formula, symmetry, system, theory, remark, result, observed
monoclinic KAuO₂, "C2/m, No. 12", -, HLE17, -, hole mass (harmonic mean over directions) 2.064 m_e, -
FeGaSn, F-43m, -, HSEsol, not the ground state; doubtful; without LO-TO splitting, top optical phonon 221 cm-1, -
monoclinic SnSTe, "C2/m, No. 12", ε_biax = -1.6% in the (100) plane, r²SCAN, -, density of states within about 0.2 eV of the Fermi level 0.172 states/eV per atom, -
tetragonal Li₂InBS₄, "I4̄, No. 82", -, PET-OMat-S (machine-learned potential), -, shear modulus (Hill average) 19.74 GPa; Young's modulus (Hill average) 52.05 GPa; elastic constant C11 71.03 GPa; elastic constant C12 26.82 GPa; elastic constant C13 43.40 GPa; elastic constant C33 61.30 GPa, -
MgCd2Zn2O5, Imm2, -, PET-OMat-S (machine-learned potential), without LO-TO splitting, top optical phonon 545 cm-1, -
monoclinic Ga₂Al₂P₃Sb, "C2, No. 5", at 6 GPa, LDA, without LO-TO splitting, top optical phonon 483 cm-1, -
GeSc2Te4, R-3m, -, rVV10, without LO-TO splitting, top optical phonon 232 cm-1, -
trigonal MgZn₅Te₆, "P3m1, No. 156", ε_biax = -1.6% in the (101̄0) plane, evGW0@PBEsol, -, theoretical band gap 2.44 eV, -
tetragonal Mg₅STe₄, "I4̄m2, No. 119", -, PET-OMAD-S (machine-learned potential), -, energy of formation -0.92 eV/atom, -
hexagonal PtIr₂Cu₃, "P6̄m2, No. 187", -, r2SCAN+SOC, -, volume 13.3 Å³/atom, -
rhombohedral Li₃AgCl₄, "R3m, No. 160", ε_biax = +2% in the (0001) plane, GGA-PBEsol, -, lowest optical phonon at the zone centre (negative if imaginary) 24.34 cm⁻¹; mean electronic relative permittivity 2.851; long-wavelength refractive index (mean over directions) 1.688; birefringence (extraordinary less ordinary index) -0.015, -
rhombohedral CdHgZn₃Te₅, "R3m, No. 160", -, r²SCAN, -, volume 31.2 Å³/atom, -
tetragonal Sc₂HfInC, "P4/mmm, No. 123", +1% uniaxial strain parallel to [110], r²SCAN, -, "density of states within about 0.2 eV of the Fermi level 0.394 states/eV per atom; energy relative to the unstrained cell 1.209 meV/atom; uniaxial stress, positive in tension 2.068 GPa", -
hexagonal RbICl₂, "P6₃/mmc, No. 194", -, r²SCAN, -, energy of formation -1.30 eV/atom, "RbICl2 (Pnma): formation enthalpy -491.3 kJ/mol (powder, reaction calorimetry with aqueous silver nitrate)"
monoclinic HgN₂, "C2/m, No. 12", -, RPA@r2SCAN, -, energy of formation 0.05 eV/atom, -
D022 TaPd3, I4/mmm, -, EAM (force field), -, lowest optical phonon at the zone centre (negative if imaginary) 98.15 cm⁻¹, -